Crystal & Space group & Case & Method & Result & measured \\
\hline
BaSb$_2$ (barium antimonide) & P2$_1$/m, no. 11 & under uniaxial strain of -3% in the [010] direction & GGA-PBE & lattice parameter along the a axis 5.297 Å; unit-cell edge length b 4.327 Å; unit-cell edge length c 9.609 Å; theoretical density 5.843 g cm⁻³; mean NN distance 3.141 Å; shortest Ba–X distance (X in the first shell) 3.568 Å & - \\
CdInAlO$_4$ (cadmium indium aluminum oxide) & R3m, no. 160 & at 4.5 GPa & GGA-PBE & lattice parameter along the a axis 3.323 Å; unit-cell edge length c 27.11 Å; theoretical density 6.115 g cm⁻³; mean NN distance 2.000 Å; shortest O–X distance (X in the first shell) 1.843 Å; largest O–ligand distance in the first coordination shell 2.217 Å & - \\
VCuBr$_2$F & P2/m, no. 10 & at 5 GPa & r²SCAN & lattice parameter along the a axis 3.948 Å; unit-cell edge length b 3.525 Å; unit-cell edge length c 6.958 Å; theoretical density 5.208 g cm⁻³; mean NN distance 2.294 Å; shortest Cu–X distance (X in the first shell) 2.507 Å & - \\
SnSi$_4$C$_5$ & R3m, no. 160 & at 6 GPa & GGA-PBE & lattice parameter along the a axis 3.162 Å; unit-cell edge length c 39.04 Å; theoretical density 4.291 g cm⁻³; mean NN distance 1.892 Å; shortest C–X distance (X in the first shell) 1.834 Å; largest C–ligand distance in the first coordination shell 2.050 Å & - \\
CsCl-type nickel monoaluminide & - & at 12 GPa & r²SCAN & lattice parameter along the a axis 2.805 Å; theoretical density 6.445 g cm⁻³; mean NN distance 2.429 Å; shortest Al–X distance (X in the first shell) 2.429 Å; largest Al–ligand distance in the first coordination shell 2.429 Å; relative change in volume ΔV/V$_0$ -5.793 % & NiAl (B2, Pm-3m) at ambient pressure: density = 5.96 g/cm³; NiAl (Pm-3m) at ambient pressure: a = 2.887 Å (298 K) \\
Mg$_2$CrWO$_8$ (magnesium chromium tungsten oxide) & Amm2, no. 38 & - & GGA-PBEsol & lattice parameter along the a axis 6.353 Å; unit-cell edge length b 5.650 Å; unit-cell edge length c 8.471 Å; theoretical density 4.505 g cm⁻³; mean NN distance 1.764 Å & - \\
RuNi$_3$Ge$_2$Si$_2$ & Pm, no. 6 & under biaxial strain of -2% in the (001) plane & GGA-PBEsol & lattice parameter along the a axis 5.377 Å; unit-cell edge length b 3.041 Å; unit-cell edge length c 6.160 Å; theoretical density 7.890 g cm⁻³; mean NN distance 2.319 Å; shortest Ge–X distance (X in the first shell) 2.333 Å & - \\
Al$_3$AsSb$_2$ & P3m1, no. 156 & - & GGA-PBEsol & lattice parameter along the a axis 4.229 Å; unit-cell edge length c 20.91 Å; theoretical density 4.096 g cm⁻³; mean NN distance 2.568 Å & - \\
dihafnium sulfide (Hf$_2$S) & P6$_3$/mmc, no. 194 & at 12 GPa & GGA-PBE & lattice parameter along the a axis 3.281 Å; unit-cell edge length c 11.59 Å; theoretical density 11.96 g cm⁻³; mean NN distance 2.568 Å; shortest Hf–X distance (X in the first shell) 2.568 Å; largest Hf–ligand distance in the first coordination shell 2.568 Å & Hf2S (P63/mmc) at ambient pressure: density = 11 g/cm³ (x-ray); Hf2S (anti-2Ha-NbS2 type, P63/mmc) at ambient pressure: a = 3.37, c = 11.79 Å \\
Sr3GeS & P3m1 & +2% biaxial strain in the (0001) plane & GGA-PBEsol & lattice parameter along the a axis 4.947 Å; unit-cell edge length c 8.361 Å; theoretical density 3.444 g cm⁻³; mean NN distance 3.053 Å; shortest S–X distance (X in the first shell) 3.003 Å; largest S–ligand distance in the first coordination shell 3.022 Å & - \\
sillimanite (Al$_2$SiO$_5$) & - & under uniaxial strain of +1% in the [001] direction & GGA-PBEsol & lattice parameter along the a axis 7.662 Å; unit-cell edge length b 5.783 Å; unit-cell edge length c 7.593 Å; theoretical density 3.199 g cm⁻³; mean NN distance 1.687 Å; shortest Si–X distance (X in the first shell) 1.590 Å & Al2SiO5 (sillimanite, Pnma): a = 7.488, b = 7.681 Å (single crystal, 298 K, Pbnm setting, single-crystal X-ray diffraction, on the paper's own axes); unstrained Al2SiO5 (sillimanite, Pnma): density = 3.2 g/cm³ \\
La$_2$GaAlO$_6$ (lanthanum gallium aluminum oxide) & P4/mmm, no. 123 & at 7.5 GPa & GGA-PBEsol & lattice parameter along the a axis 3.778 Å; unit-cell edge length c 7.556 Å; theoretical density 7.244 g cm⁻³; mean NN distance 2.028 Å; shortest La–X distance (X in the first shell) 2.658 Å; largest La–ligand distance in the first coordination shell 2.685 Å & - \\
LaCo3Ni2In & P63/mmc & - & GGA-PBE & lattice parameter along the a axis 4.917 Å; unit-cell edge length c 20.34 Å & - \\
MgV4Ge11 & P4mm & - & GGA-PBE & lattice parameter along the a axis 4.302 Å; unit-cell edge length c 14.86 Å & - \\
PbRuO4 & Cmmm & - & GGA-PBE & lattice parameter along the a axis 6.866 Å; unit-cell edge length b 6.922 Å; unit-cell edge length c 3.273 Å; theoretical density 7.948 g cm⁻³; mean NN distance 2.025 Å & - \\
K$_2$FeTe$_2$O$_6$ & C2/m, no. 12 & - & PBE+U & lattice parameter along the a axis 10.20 Å; unit-cell edge length b 5.972 Å; unit-cell edge length c 7.301 Å; lattice angle β of the conventional cell 118.8 degrees & - \\
KCoGaF$_6$ (potassium cobalt gallium fluoride) & Imma, no. 74 & - & PBE+U & lattice parameter along the a axis 7.219 Å; unit-cell edge length b 7.412 Å; unit-cell edge length c 10.49 Å & - \\
Mg$_2$SnSiO$_6$ & R3, no. 146 & - & r²SCAN & lattice parameter along the a axis 5.028 Å; unit-cell edge length c 13.63 Å; theoretical density 4.865 g cm⁻³; mean NN distance 1.877 Å & - \\
TaMn$_3$B$_4$ (tantalum manganese boride) & Pm, no. 6 & - & GGA-PBE & lattice parameter along the a axis 7.303 Å; unit-cell edge length b 3.134 Å; unit-cell edge length c 7.308 Å; lattice angle β of the conventional cell 120.0 degrees & - \\
ReCoP (rhenium cobalt phosphide) & Pnma, no. 62 & - & GGA-PBE & lattice parameter along the a axis 5.626 Å; unit-cell edge length b 3.794 Å; unit-cell edge length c 6.709 Å; theoretical density 12.81 g cm⁻³; mean NN distance 2.221 Å; shortest P–X distance (X in the first shell) 2.163 Å & - \\
HoNd$_4$Mn$_2$Sb (holmium neodymium manganese antimonide) & I4/mcm, no. 140 & - & GGA-PBE & lattice parameter along the a axis 8.040 Å; unit-cell edge length c 13.70 Å & - \\
barium antimonate (BaSb$_2$O$_6$) & P$\bar{3}$1m, no. 162 & - & GGA-PBE & lattice parameter along the a axis 5.390 Å; unit-cell edge length c 5.841 Å; theoretical density 5.387 g cm⁻³; mean NN distance 2.105 Å; shortest Ba–X distance (X in the first shell) 2.734 Å; largest Ba–ligand distance in the first coordination shell 2.734 Å & a = 5.304, c = 5.76 Å (294 K, diffraction) \\
Hf$_2$CN & C2, no. 5 & under biaxial strain of +2.25% in the (001) plane & GGA-PBE & lattice parameter along the a axis 5.761 Å; unit-cell edge length b 9.978 Å; unit-cell edge length c 5.586 Å; theoretical density 12.66 g cm⁻³; mean NN distance 2.308 Å; shortest C–X distance (X in the first shell) 2.300 Å & - \\
TaW$_2$SnSe$_3$S$_5$ & P3m1, no. 156 & under biaxial strain of +2.4% in the (0001) plane & PBE+D3(BJ) & lattice parameter along the a axis 3.394 Å; shortest W–X distance (X in the first shell) 2.452 Å; largest W–ligand distance in the first coordination shell 2.567 Å & - \\